Calculated properties

With HSE, we obtain for CuIrTiW (Pm) a theoretical band gap of 0.0 eV.
Calculations on Ba₃O₃S₄V₂ (P6₃) with HSE yield a volume of 23 Å³/atom. When it is measured, the volume is 22.12 Å³/atom (293 K, diffraction).
With GGA-PBEsol, we obtain for MgMnSe2 (P4/mmm) (at 5 GPa) (remark: not the ground state) a density of states within about 0.4 eV of the Fermi level of 0.333 states/eV per atom, a spin polarisation near the Fermi level of -6.94 %, a largest spin moment on one atom of 4.032 μB, a magnetocrystalline anisotropy (positive for an easy axis) of -0.014 meV/atom, a magnetocrystalline anisotropy per volume (positive for an easy axis) of -0.122 MJ/m³ and an orbital moment of the most magnetic element of 0.022 μB.
Calculations on monoclinic Co₂NiSe₄ with r²SCAN yield a lattice constant a of 12.12 Å, a lattice constant b of 3.536 Å, a lattice constant c of 6.112 Å, a density of 7.139 g/cm³, a mean distance to the nearest neighbour of 2.378 Å and a β of the conventional cell of 119.0 °.
With DFT-LDA, we obtain for MgN₂V (R3̄m) (FM) (remark: doubtful: it includes the strain energy of another functional's geometry) an energy of formation of -1.3 eV/atom.
With PET-OMat-S (machine-learned potential), we obtain for Fe₅Hf₄Y (P4/mmm) (remark: without LO-TO splitting) a top optical phonon of 240 cm-1.
With WC, we obtain for Mo5Pd (Cmmm) a density of states within about 0.2 eV of the Fermi level of 0.920 states/eV per atom.
With PET-MAD-S 1.6 (machine-learned potential), we obtain for alpha-quartz GeO₂ (P3₁21) (-3% strain applied along the [0001] axis) a volume of 14 Å³/atom. In experiments on unstrained GeO2 (P3221), the volume is 13.53 Å³/atom (diffraction).
With r2SCAN+D3(BJ), we obtain for HfS₄Se₂Sn₂ (P3̄m1) a mean electron mass of 0.45 m_e.
With HSE, we obtain for CsPdO6Br (P312) (+0.75% biaxial strain in the (11-20) plane) a volume of 17 Å³/atom.
With GGA-PBEsol, we obtain for Al₃CoY₃Zn₂ (P6̄2m) a volume of 19 Å³/atom.
Calculations on CdMg₂Se₄Sn (Pmm2) with GGA-PBEsol yield a density of states within about 0.2 eV of the Fermi level of 0.098 states/eV per atom, a shear modulus (Hill average) of 33.59 GPa, a Young's modulus (Hill average) of 85.66 GPa, a Poisson's ratio (Hill average) of 0.275, a longitudinal speed of sound in a polycrystal of 4.434 km/s and a transverse speed of sound in a polycrystal of 2.471 km/s.